MoO₂, (100)-oriented film, about 9 Å thick, with S for the outermost O; DFT (PBEsol) (remark: doubtful); mean density of states in a window of roughly ±0.2 eV centred on EF: 0.418 states/eV per atom; near-EF spin polarization: -1.28 %; largest on-site spin moment: 1.607 μ_B
CdS, (11-20)-oriented film, about 8 Å thick, with Se for the outermost S; BLYP; conduction band minimum below the vacuum level: 3.88 eV
rhombohedral NbLiO₃(11-20) surface (R3c), 10.3 Å film; DFT (PBEsol); VBM depth below vacuum: 6.99 eV
SrCd2As2 (P-3m1); r2SCAN meta-GGA; cell parameter a: 4.483 Å; unit cell dimension c: 7.456 Å [measured: a = 4.46, c = 7.42 Å]
rhombohedral WS₂, freestanding sheet, 1 layer; PBE+D3(BJ); energy of cleavage: 0.55 J/m^2
GeSi3 (P21/m), neutral H interstitial, 32-atom cell, Ge-rich; DFT (PBE); E_form: 1.47 eV
Sb₄Se₃Te₃ (P1), neutral tellurium-on-selenium antisite (site 2 of 3), 30-atom cell; r2SCAN0; calculated largest energy gap near the Fermi level: 1.230 eV; calculated E_gap (HOMO-LUMO): 1.230 eV [measured: undoped Sb2Se1.5Te1.5 (alloy): optical gap = 0.09 eV (optical properties)]
Hf₂GeSiO₈ (I-4); DFT (PBE); formation energy per atom: -2.79 eV atom⁻¹
delta-TiN; DFT (PBE); formation energy per atom: -1.74 eV atom⁻¹ [measured: formation enthalpy = -336 kJ/mol (NaCl type, 298 K)]
B1 MgO, neutral magnesium vacancy, 54-atom cell; r2SCAN+rVV10; mean radial shift ⟨Δr⟩ of the defect's first neighbours (negative if inward): 0.104 Å; greatest distance moved by any host atom: 0.104 Å
Mg₂Cs₄SbAsI₂ (P1); DFT-LDA; mixing energy relative to Cs₂MgAsI and Cs₂MgSbI in the Ima2 structure: -0.865 meV atom⁻¹
AlAg₃ (I4/mmm); DFT (PBEsol); volume: 16.2 Å³ per atom
Ga4Al3N4P3 (Cm), C substituting for N (site 4 of 4), 12.5% C; DFT (PBEsol); cell parameter a: 11.42 Å; b lattice parameter: 3.355 Å; unit cell dimension c: 10.56 Å; average of the 4 shortest interatomic distances from the doping site: 1.969 Å; per-atom volume change ΔV/V0: 0.232 %
TiGe₂O₆(001) surface (C2), 17.3 Å film; r2SCAN meta-GGA; conduction band minimum below the vacuum level: 4.05 eV
Al2NAs (P-4m2); revPBE+D3(BJ); calculated band gap: 0.00 eV
LiP₅ (Pna2₁), silicon on the phosphorus site (site 5 of 5), 1 in 20; DFT (PBEsol); net spin magnetic moment per cell: 0.971 μ_B; largest on-site spin moment: 0.166 μ_B